[HSE06 hybrid DFT] HgInI in F-43m: a-axis length = 7.968 Å, theoretical density = 5.807 g/cm3, mean nearest-neighbor separation = 3.450 Å
[r2SCAN+D3(BJ)] WMoS4 in P-6m2, -1% uniaxial strain along [11-20]: a-axis length = 3.167 Å, c-axis lattice parameter = 12.38 Å, theoretical density = 6.344 g/cm3, mean nearest-neighbor separation = 2.397 Å, shortest bond length from S to its first coordination sphere = 2.395 Å, maximum distance from S to its first-shell neighbors = 2.408 Å
[r2SCAN meta-GGA] Ga₃NSb₂ in #22: a-axis length = 5.598 Å, b-axis length = 5.599 Å, c-axis lattice parameter = 16.80 Å, theoretical density = 5.886 g/cm3, mean nearest-neighbor separation = 2.366 Å, mean nearest-neighbour (NN) distance of nitrogen for a coordination number of 4 = 2.163 Å
[r2SCAN meta-GGA] TaIrCoAl in R3m, -3% biaxial strain in the (110) plane: a-axis length = 4.258 Å, c-axis lattice parameter = 10.66 Å, theoretical density = 13.82 g/cm3, mean nearest-neighbor separation = 2.562 Å, shortest bond length from Ir to its first coordination sphere = 2.570 Å, maximum distance from Ir to its first-shell neighbors = 2.668 Å
[r2SCAN+D3(BJ)] ordered GaTe₀.₅S₀.₅ in #160, at 2 GPa: a-axis length = 3.807 Å, c-axis lattice parameter = 23.36 Å, theoretical density = 5.084 g/cm3, mean nearest-neighbor separation = 2.442 Å, shortest bond length from S to its first coordination sphere = 2.396 Å, maximum distance from S to its first-shell neighbors = 2.396 Å
[r2SCAN meta-GGA] PdGe in #198, at 10 GPa: a-axis length = 4.903 Å, theoretical density = 10.09 g/cm3, mean nearest-neighbor separation = 2.602 Å, shortest bond length from Pd to its first coordination sphere = 2.602 Å, maximum distance from Pd to its first-shell neighbors = 3.030 Å, volumetric strain = -6.222 %
[r2SCAN meta-GGA] Si6CSn2Ge3 in C2, -0.8% biaxial strain in the (001) plane: a-axis length = 12.05 Å, b-axis length = 5.453 Å, c-axis lattice parameter = 7.813 Å, theoretical density = 4.309 g/cm3, mean nearest-neighbor separation = 2.219 Å, shortest bond length from Ge to its first coordination sphere = 2.342 Å
[GGA-PBEsol] CdZn2S3 in R3m: a-axis length = 3.880 Å, c-axis lattice parameter = 28.92 Å, theoretical density = 4.484 g/cm3, mean nearest-neighbor separation = 2.348 Å
[r2SCAN meta-GGA] epsilon-TiO: a-axis length = 4.978 Å, c-axis lattice parameter = 2.868 Å, theoretical density = 5.170 g/cm3, mean nearest-neighbor separation = 2.008 Å; vs expt.: a = 4.994, c = 2.877 Å (single crystal, X-ray diffraction); TiO (Fm-3m): density = 4.96 g/cm³ (14% of both cation and anion sites vacant)
[GGA-PBEsol] Zn₄RhIrSi₂ in #187: a-axis length = 4.030 Å, c-axis lattice parameter = 8.182 Å, theoretical density = 8.843 g/cm3, mean nearest-neighbor separation = 2.471 Å
[HSE06 hybrid DFT] Al₂In₂SbAs₃ in #115, -1.5% uniaxial strain along [001]: a-axis length = 4.264 Å, c-axis lattice parameter = 11.81 Å, theoretical density = 4.871 g/cm3, mean nearest-neighbor separation = 2.564 Å, shortest bond length from As to its first coordination sphere = 2.496 Å, maximum distance from As to its first-shell neighbors = 2.634 Å
[r2SCAN meta-GGA] CuWTi in #129, +1.2% biaxial strain in the (110) plane: a-axis length = 3.151 Å, c-axis lattice parameter = 8.938 Å, theoretical density = 11.05 g/cm3, mean nearest-neighbor separation = 2.622 Å, shortest bond length from Ti to its first coordination sphere = 2.627 Å, maximum distance from Ti to its first-shell neighbors = 2.779 Å
[HSE06 hybrid DFT] GaAl₃Y₄O₁₂ in #2: a-axis length = 5.187 Å, b-axis length = 5.384 Å, c-axis lattice parameter = 7.407 Å, theoretical density = 5.606 g/cm3, mean nearest-neighbor separation = 1.973 Å
[r2SCAN+D3(BJ)] gamma-InSe in R3m, +3% uniaxial strain along [1-100]: a-axis length = 4.106 Å, c-axis lattice parameter = 25.08 Å, theoretical density = 5.374 g/cm3, mean nearest-neighbor separation = 2.650 Å, shortest bond length from In to its first coordination sphere = 2.650 Å, maximum distance from In to its first-shell neighbors = 2.789 Å; vs expt.: unstrained InSe (rhombohedral, R3m): a = 4.015 Å, density = 5.53 g/cm³
[r2SCAN meta-GGA] AgScBaS₂Se in #63, at 2 GPa: a-axis length = 4.013 Å, b-axis length = 13.68 Å, c-axis lattice parameter = 10.14 Å, theoretical density = 5.166 g/cm3, mean nearest-neighbor separation = 2.626 Å, shortest bond length from Se to its first coordination sphere = 2.569 Å
[HSE06 hybrid DFT] ZnCdSSe in #156, -2.4% biaxial strain in the (0001) plane: a-axis length = 3.995 Å, c-axis lattice parameter = 20.48 Å, theoretical density = 5.085 g/cm3, mean nearest-neighbor separation = 2.435 Å, shortest bond length from Cd to its first coordination sphere = 2.505 Å, maximum distance from Cd to its first-shell neighbors = 2.642 Å
[r2SCAN meta-GGA] SrAsH in P21/m: a-axis length = 4.380 Å, b-axis length = 4.777 Å, c-axis lattice parameter = 6.472 Å, theoretical density = 4.044 g/cm3, mean nearest-neighbor separation = 1.938 Å, mean shortest distance from As to any other atom = 1.541 Å
[r2SCAN meta-GGA] Cu₆NiRh in #123: a-axis length = 3.593 Å, c-axis lattice parameter = 7.215 Å, theoretical density = 9.678 g/cm3, mean nearest-neighbor separation = 2.510 Å
[r2SCAN meta-GGA] Si4C3Ge in P-43m, at 8 GPa: a-axis length = 4.591 Å, theoretical density = 3.792 g/cm3, mean nearest-neighbor separation = 1.964 Å, shortest bond length from C to its first coordination sphere = 1.935 Å, maximum distance from C to its first-shell neighbors = 1.935 Å, volumetric strain = -4.351 %
[HSE06 hybrid DFT] TlSbF₄ in #5, -2% biaxial strain in the (001) plane: a-axis length = 7.710 Å, b-axis length = 5.142 Å, c-axis lattice parameter = 6.663 Å, theoretical density = 5.231 g/cm3, mean nearest-neighbor separation = 2.114 Å, shortest bond length from F to its first coordination sphere = 1.945 Å
[r2SCAN+rVV10] Sn₂P₂Te₅ in #164: a-axis length = 4.146 Å, c-axis lattice parameter = 17.08 Å, theoretical density = 6.120 g/cm3, mean nearest-neighbor separation = 2.917 Å
[r2SCAN meta-GGA] InPtZrLi in #216: a-axis length = 6.508 Å, theoretical density = 9.835 g/cm3, mean nearest-neighbor separation = 2.818 Å
[r2SCAN meta-GGA] Nb₂Ta₂Ti in #12: a-axis length = 13.63 Å, b-axis length = 4.641 Å, c-axis lattice parameter = 2.852 Å, theoretical density = 11.08 g/cm3, mean nearest-neighbor separation = 2.814 Å, β (conventional cell) = 98.30 degrees
[r2SCAN meta-GGA] 10H-ZnS, -0.8% biaxial strain in the (0001) plane: a-axis length = 3.779 Å, c-axis lattice parameter = 31.29 Å, theoretical density = 4.180 g/cm3, mean nearest-neighbor separation = 2.323 Å, shortest bond length from S to its first coordination sphere = 2.323 Å, maximum distance from S to its first-shell neighbors = 2.334 Å; vs expt.: unstrained ZnS (wurtzite 10H, P63mc): a = 3.824, c = 31.2 Å; unstrained ZnS (wurtzite, P63mc): density = 4.1 g/cm³ (synthetic)
[r2SCAN meta-GGA] Ge3Si5 in P-43m: a-axis length = 5.518 Å, theoretical density = 3.542 g/cm3, mean nearest-neighbor separation = 2.377 Å
[r2SCAN meta-GGA] Ru2Al3 in I4/mmm: a-axis length = 3.077 Å, c-axis lattice parameter = 14.28 Å, theoretical density = 6.954 g/cm3, mean nearest-neighbor separation = 2.540 Å
[HSE06 hybrid DFT] antiperovskite SnCa₃O in #221, -0.75% biaxial strain in the (111) plane: a-axis length = 4.807 Å, theoretical density = 3.810 g/cm3, mean nearest-neighbor separation = 2.601 Å, shortest bond length from Sn to its first coordination sphere = 3.388 Å, maximum distance from Sn to its first-shell neighbors = 3.411 Å, out-of-plane strain ε_⊥ for the (111) orientation = 0.246 %; vs expt.: unstrained SnCa3O (Pm-3m): a = 4.827 Å (single crystal, 295 K, single-crystal X-ray diffraction)
[r2SCAN meta-GGA] SnCdCu₂STe₃ in #8: a-axis length = 8.594 Å, b-axis length = 8.615 Å, c-axis lattice parameter = 7.339 Å, theoretical density = 5.781 g/cm3, mean nearest-neighbor separation = 2.471 Å, β (conventional cell) = 125.2 degrees
[r2SCAN meta-GGA] BiTlS₂ in #166, at 2 GPa: a-axis length = 4.073 Å, c-axis lattice parameter = 21.90 Å, theoretical density = 7.560 g/cm3, mean nearest-neighbor separation = 2.905 Å, shortest bond length from Tl to its first coordination sphere = 3.142 Å, maximum distance from Tl to its first-shell neighbors = 3.142 Å; vs expt.: BiTlS2 (R-3m) at ambient pressure: a = 4.104, c = 21.93 Å (X-ray diffraction)
[r2SCAN meta-GGA] zinc-blende HgSe in #216, -1.5% uniaxial strain along [111]: a-axis length = 6.173 Å, theoretical density = 7.897 g/cm3, mean nearest-neighbor separation = 2.673 Å, shortest bond length from Hg to its first coordination sphere = 2.673 Å, maximum distance from Hg to its first-shell neighbors = 2.673 Å, ⟨ε_⊥⟩ = 0.479 %; vs expt.: unstrained HgSe (cubic, F-43m): density = 8.21 g/cm³ (298 K); unstrained HgSe (zincblende, F-43m): a = 6.085 Å (300 K)
[r2SCAN meta-GGA] AuTi₄C₂Sb in #187: a-axis length = 3.147 Å, c-axis lattice parameter = 13.40 Å, theoretical density = 7.718 g/cm3, mean nearest-neighbor separation = 2.322 Å
[r2SCAN meta-GGA] MnP-type PdSi in Pnma, -3.6% biaxial strain in the (100) plane: a-axis length = 5.806 Å, b-axis length = 3.330 Å, c-axis lattice parameter = 5.918 Å, theoretical density = 7.808 g/cm3, mean nearest-neighbor separation = 2.422 Å, shortest bond length from Si to its first coordination sphere = 2.422 Å; vs expt.: PdSi (Pnma): a = 5.599, b = 3.381, c = 6.133 Å (diffraction, on the paper's own axes); unstrained PdSi (MnP type, Pnma): density = 7.62 g/cm³ (X-ray density)